HSE06 gives CrP$_2$S$_7$ (C2) a calculated E$_{gap}$ of 0.00 eV.

r2SCAN gives Sc2CrGa3 (P63/mmc) a calculated E$_{gap}$ of 0.00 eV.

HSE06 predicts that C$_{16}$H$_{17}$NO$_2$ (P$\bar{1}$) has a calculated E$_{gap}$ of 3.83 eV.

r2SCAN predicts that K$_2$Si$_2$O$_5$ (Cc) has a calculated E$_{gap}$ of 5.09 eV.

HSE06 gives LaIrSi (P4/nmm) a calculated E$_{gap}$ of 0.45 eV. In experiments on LaIrSi (P213), the band gap is 0 eV (a metal, no gap).

HSE06 gives β-NaFeO2-type LiGaSe$_2$ a calculated E$_{gap}$ of 3.21 eV. Experimentally, LiGaSe2 (Pna21) has a band gap of 3.34 eV (single crystal, 298 K).

r2SCAN predicts that FeNi$_{14}$Pd (Amm2) has a calculated E$_{gap}$ of 0.00 eV.

HSE06 predicts that Cd$_4$Be$_3$Si$_3$O$_{12}$S (P$\bar{4}$3n) has a calculated E$_{gap}$ of 4.66 eV.

HSE06 gives C$_{13}$H$_{12}$N$_4$O$_7$ (P$\bar{1}$) a calculated E$_{gap}$ of 2.85 eV.

HSE06 predicts that LiSr$_3$RhO$_6$ (R$\bar{3}$c) has a calculated E$_{gap}$ of 1.20 eV.

r2SCAN predicts that Sc$_6$NiBi$_2$ (P$\bar{6}$2m) has a calculated E$_{gap}$ of 0.00 eV.

HSE06 predicts that CeBi2O4Cl (P4/mmm) has a calculated E$_{gap}$ of 0.00 eV.

HSE06 predicts that C$_{18}$H$_{14}$ClNO$_3$ (P2$_1$) has a calculated E$_{gap}$ of 4.36 eV.

r²SCAN+rVV10 gives TaPo$_2$Cl$_6$ (P$\bar{1}$) a calculated E$_{gap}$ of 0.29 eV.

r²SCAN+rVV10 gives Cs$_4$ZnSb$_2$ (R$\bar{3}$m) a calculated E$_{gap}$ of 1.21 eV.

r2SCAN predicts that Sr$_2$CaPd$_2$ (P4/mbm) has a calculated E$_{gap}$ of 0.00 eV.

HSE06 predicts that MnPaTiO$_6$ (C2/c) has a calculated E$_{gap}$ of 2.49 eV.

GW (G0W0@r²SCAN) gives cubic TiP$_2$O$_7$ (Pa$\bar{3}$) a calculated E$_{gap}$ of 5.48 eV.

HSE06 predicts that Sr$_2$CePaO$_6$ (P2$_1$/c) has a calculated E$_{gap}$ of 2.97 eV.

HSE06 predicts that BaBeSiO$_4$ (Cm) has a calculated E$_{gap}$ of 6.32 eV.

HSE06 gives CaSO4·2H2O (C2/c) a calculated E$_{gap}$ of 7.89 eV.

HSE06 predicts that HoPS (Pnma) (remark: 4f levels left out) has a calculated E$_{gap}$ of 0.79 eV.

HSE06 predicts that BaIr$_4$In$_2$Ge$_4$ (I$\bar{4}$2m) has a calculated E$_{gap}$ of 0.58 eV.

r2SCAN gives Y$_4$P$_3$Te (P6$_3$/mmc) a calculated E$_{gap}$ of 0.00 eV.

HSE06 predicts that NaNd(SO$_4$)$_2$·H$_2$O (P3$_1$21) (remark: 4f levels left out) has a calculated E$_{gap}$ of 7.79 eV.

HSE06 gives Sr2MnNi3As4 (P-4m2) a calculated E$_{gap}$ of 0.00 eV.

HSE06 gives BaSc(PO$_4$)$_2$ (P$\bar{3}$m1) a calculated E$_{gap}$ of 0.00 eV.

HSE06 gives LaAgTa$_2$O$_7$ (I$\bar{4}$m2) a calculated E$_{gap}$ of 2.99 eV.

r2SCAN gives Ta$_5$GaB$_2$ (I4/mcm) a calculated E$_{gap}$ of 0.00 eV.

r2SCAN gives Fe$_2$CoPtN (P4/mmm) a calculated E$_{gap}$ of 0.00 eV.

HSE06 gives C4H7N3O (P21/c) a calculated E$_{gap}$ of 6.37 eV.

r2SCAN predicts that Na4Rh3TcS8 (R-3m) has a calculated E$_{gap}$ of 0.00 eV.